According to HSEsol, ordered Sn₀.₅Ge₀.₅S (space group Pmn2₁) (constrained to the SnGeSe₂ lattice) has a theoretical band gap E_g of 1.67 eV. According to r²SCAN+rVV10, GaTe (space group P6₃/mmc) (constrained to the GaSe lattice) has a density of states within about 0.2 eV of the Fermi energy of 0.026 states/eV per atom. At the DFT-PBEsol level, CoNiIn5Sn (space group P4mm) (at 1.5 GPa) shows a density of states within about 0.2 eV of the Fermi energy of 0.543 states/eV per atom, a degree of spin polarisation around E_F of 4.11 % and a largest local magnetic moment (spin contribution) of 0.542 μB. According to DFT-PBEsol, AsCl₂Sr₂Tl (space group P6̄m2) has an enthalpy of formation of -1.37 eV per atom. At the SevenNet-l3i5 (machine-learned potential) level, ZrTaCN (space group P4/mmm) (+1.6% uniaxial strain along [001]) shows a ΔE vs. the undeformed cell of 3.958 meV per atom and a uniaxial tensile stress (negative in compression) of 6.558 GPa. According to LDA (VWN), MnSn₂ (space group I4/mcm) (-1.5% isotropic strain within the (100) plane) has a density of states within about 0.2 eV of the Fermi energy of 0.601 states/eV per atom, a degree of spin polarisation around E_F of -30.81 % and a largest local magnetic moment (spin contribution) of 1.978 μB. As measured, unstrained MnSn2 (tetragonal, I4/mcm) has an ordered moment of 2.33 μB (for Mn, 4.2 K). According to DFT-PBE, Ba₃O₉SnTi₂ (space group Amm2) (uniaxial strain ∥ [001]: +1.6%) (remark: doubtful) has a direction-averaged hole mass m_h (harmonic mean) of 1.435 m0. According to DFT-PBEsol, alpha-GeTe (space group R3m) (+0.8% biaxial strain in the (0001) plane) has a ΔE vs. the undeformed cell of 0.976 meV per atom and a mean in-plane normal stress in the tension-positive convention of 0.787 GPa. At the PET-OMAD-S+D3(BJ) (machine-learned potential) level, ordered In₀.₅Ga₀.₅Se₀.₅Te₀.₅ (space group R3m) shows a lowest optical-branch frequency at the BZ center (negative for an imaginary mode) of 41.25 cm^-1. At the PBE+U level, AgGaV2O6 (space group P4/mmm) shows a density of states within about 0.2 eV of the Fermi energy of 0.285 states/eV per atom. At the revTPSS level, ordered RuGe₀.₂₅Si₀.₇₅ (space group R3) (uniaxial strain ∥ [0001]: +2.4%) shows a theoretical band gap E_g of 0.17 eV. According to DFT (LDA), AlBN₂ (space group P3̄m1) (remark: doubtful: it includes the strain energy of another functional's geometry) has an enthalpy of formation of -0.69 eV per atom. According to DFT-PBE, ordered LaW₀.₅Mo₀.₅N₃ (space group Pmm2) (uniaxial strain ∥ [010]: +1.2%) has a distance from N to its farthest first-shell neighbor of 2.027 angstrom and a mean transverse strain ε_trans of -0.798 %. According to PBE+D3(BJ), 1T-S₂Sn (+1% isotropic strain within the (0001) plane) (remark: without LO-TO splitting) has a maximum zone-center phonon frequency (no LO-TO splitting) of 323 cm^-1. Measurements on unstrained S2Sn (P-3m1) find a highest zone-centre phonon of 339 cm⁻¹ (single crystal, room-temperature far-infrared reflectivity). According to PW91, C₅Mo₂TaW₂ (space group P3m1) (6 GPa) has a theoretical band gap E_g of 0.00 eV. At the SevenNet-0 (machine-learned potential) level, HfNbO₄ (space group Cmmm) shows a Debye temperature from elastic constants of 416.0 K. At the DFT-PBE level, hexagonal SZn (+2% biaxial (0001) strain at constant perpendicular cell length) (remark: without LO-TO splitting) shows a maximum zone-center phonon frequency (no LO-TO splitting) of 309 cm^-1. Experiment gives unstrained SZn (F-43m) a highest zone-centre phonon of 277 cm⁻¹ (Raman scattering at room temperature). At the DFT-PBE level, B₃N₂P (space group Cm) shows an effective mass of electrons of 0.50 m0. According to PBE+U, CaMn₃O₉Sr₂ (space group Fmm2) has a largest local magnetic moment (spin contribution) of 3.210 μB. According to DFT-PBEsol, GeMgO₃ (space group Cm) (uniaxial strain ∥ [100]: -0.5%) has a ΔE vs. the undeformed cell of 0.127 meV per atom and a uniaxial tensile stress (negative in compression) of -0.525 GPa. At the PET-OMAD-S (machine-learned potential) level, HfTiN (space group Pmn21) (-1.2% biaxial strain in the (010) plane) shows a volume per atom of 13.3 A^3/atom. According to PET-OMat-S (machine-learned potential), NbSi₄Ti (space group F222) has a bulk modulus K of 157 GPa. At the revPBE level, HfGeO4 (space group P-4m2) (remark: doubtful) shows a direction-averaged hole mass m_h (harmonic mean) of 1.594 m0. At the AM05 level, Ni6BSi2 (space group P-62m) (+0.75% shear strain between [1-100] and [11-20]) shows a density of states within about 0.2 eV of the Fermi energy of 0.446 states/eV per atom. According to r²SCAN+D3(BJ), Ga₄N₃P (space group P6̄m2) has a volume per atom of 17.7 A^3/atom. According to DFT-r2SCAN, FeNi2O4 (space group Fd-3m) has a total magnetic moment per atom of 0.29 μB/atom. According to DFT (LDA), Cu2O (space group Pn-3m) has a theoretical minimum vertical band gap of 0.686 eV. As measured, it has a band gap of 2.17 eV (0 K). At the MACE-MPA-0 (machine-learned potential) level, GaAlO3 (space group Cm) (+2.25% biaxial strain in the (001) plane) shows a volume per atom of 10.6 A^3/atom. According to DFT-PBE, Co₃FeNi₃Ru (space group P4̄m2) (uniaxial strain ∥ [100]: -1%) has a theoretical band gap E_g of 0.00 eV. At the DFT-PBEsol level, HLiO₆V₂ (space group R3) shows an a of 4.725 angstrom, a c-axis lattice parameter of 14.47 angstrom, a mass density of 3.665 g/cm3 and a mean nearest-neighbor separation of 1.660 angstrom. According to DFT (LDA), ordered In₀.₇₅Ga₀.₂₅P₀.₂₅As₀.₇₅ (space group Pm) (-1.2% isotropic strain within the (100) plane) has a theoretical band gap E_g of 0.00 eV. According to BLYP, B₄ThTi (space group Cmmm) (remark: doubtful: it includes the strain energy of another functional's geometry) has an enthalpy of formation of -0.60 eV per atom.